Computed values

orthorhombic CrY3C7 (Cmcm, orthorhombic)
functional: DFT-PBE
largest spin moment on one atom: 0.000 μB

trigonal GdYO3 (P3m1, trigonal)
functional: LDA (VWN)
largest spin moment on one atom: 6.880 μB

tetragonal NbNiAgO4 (P4_322, tetragonal)
functional: PBE+U
largest spin moment on one atom: 1.800 μB

tetragonal InMn2NaTe4 (I-42m, tetragonal), +4.5% [110] uniaxial strain
functional: DFT-PBE
largest spin moment on one atom: 4.145 μB
energy relative to the unstrained cell: 4.839 meV/atom
uniaxial stress, positive in tension: 1.029 GPa

CuIn2O4 (Fd-3m)
functional: DFT-HSE06
largest spin moment on one atom: 0.624 μB

cubic Os2Mn2O7 (Fd-3m, cubic)
functional: DFT-r2SCAN
largest spin moment on one atom: 4.530 μB

Mg2FeNi3O8 (R-3m)
functional: PBE+U
largest spin moment on one atom: 4.170 μB

tetragonal MoFeBa2O6 (I4/mmm, tetragonal)
functional: HSEsol
largest spin moment on one atom: 3.996 μB
experimental value: ordered moment = 0.38 μB (tetragonal double perovskite, for Fe, 290 K, at room temperature, not the low-temperature moment, neutron diffraction)

orthorhombic Mn2SeSO8 (Amm2, orthorhombic), ferromagnetic
functional: DFT-PBE
largest spin moment on one atom: 4.510 μB

rhombohedral CrBr3 (R-3, rhombohedral)
functional: DFT-r2SCAN
largest spin moment on one atom: 2.975 μB
experimental value: ordered moment = 2.83 μB (rhombohedral BiI3 type, for Cr, polarized neutron diffraction)

trigonal FeCdCuF6 (P-31c, trigonal)
functional: DFT-r2SCAN
largest spin moment on one atom: 4.120 μB

Ba4AlFeNb2O12 (Amm2), +1.5% uniaxial strain along [010]
functional: DFT-r2SCAN
largest spin moment on one atom: 4.081 μB

LiCo2Al3O8 (R3m)
functional: PBE+U
largest spin moment on one atom: 2.690 μB

monoclinic VGaTe4 (P2/m, monoclinic)
functional: DFT-HSE06
largest spin moment on one atom: 1.879 μB

orthorhombic CoLi2Cl4 (Cmmm, orthorhombic), +1.5% [010] uniaxial strain
functional: r²SCANh
largest spin moment on one atom: 2.644 μB
experimental value: CoLi2Cl4 (Cmmm): ordered moment = 2.19 μB (for Co, in a crystal that orders only below 7 K, at 3.5 K, by neutron diffraction, on a powder)

tetragonal Cr2Lu2O7 (I4_1/amd, tetragonal)
functional: PBE+U
largest spin moment on one atom: 2.090 μB